{"formula": "monoclinic Cu2SiS3", "sg": "Cc", "xc": "the RPA on the volume (on PBEsol's orbitals)", "volume by the RPA [Å³ per atom]": 17.59}
{"formula": "FrAtBr", "sg": "I4/mmm", "xc": "the RPA on the volume (on PBEsol's orbitals)", "volume by the RPA [Å³ per atom]": 51.71}
{"formula": "NaScTi2O6 (sodium scandium titanium oxide)", "sg": "R-3", "xc": "the RPA on the volume (on PBEsol's orbitals)", "volume by the RPA [Å³ per atom]": 11.49}
{"formula": "Li5ON", "sg": "P63/mmc", "xc": "the RPA on the volume (on PBEsol's orbitals)", "volume by the RPA [Å³ per atom]": 8.45}
{"formula": "Ba2NCl", "sg": "R-3m", "xc": "the RPA on the volume (on PBEsol's orbitals)", "volume by the RPA [Å³ per atom]": 27.51}
{"formula": "K3BAs2", "sg": "C2/c", "xc": "the RPA on the volume (on PBEsol's orbitals)", "volume by the RPA [Å³ per atom]": 30.92}
{"formula": "Li2SiO3", "sg": "Cmc21", "xc": "the RPA on the volume (on PBEsol's orbitals)", "volume by the RPA [Å³ per atom]": 9.86, "expt.": "volume 9.84 Å³/atom (diffraction)"}
{"formula": "LiZnGaSe3 (lithium zinc gallium selenide)", "sg": "Cm", "xc": "the RPA on the volume (on PBEsol's orbitals)", "volume by the RPA [Å³ per atom]": 22.80}
{"formula": "ilmenite-type LiNbO3", "sg": "R-3", "xc": "the RPA on the volume (on PBEsol's orbitals)", "volume by the RPA [Å³ per atom]": 11.08, "expt.": "volume 11.26 Å³/atom (diffraction)"}
{"formula": "NaGeO(AsO4)", "sg": "C2/c", "xc": "the RPA on the volume (on PBEsol's orbitals)", "volume by the RPA [Å³ per atom]": 11.05}
{"formula": "Li3BiO4 (lithium bismuth oxide)", "sg": "I4/mmm", "xc": "the RPA on the volume (on PBEsol's orbitals)", "volume by the RPA [Å³ per atom]": 9.97}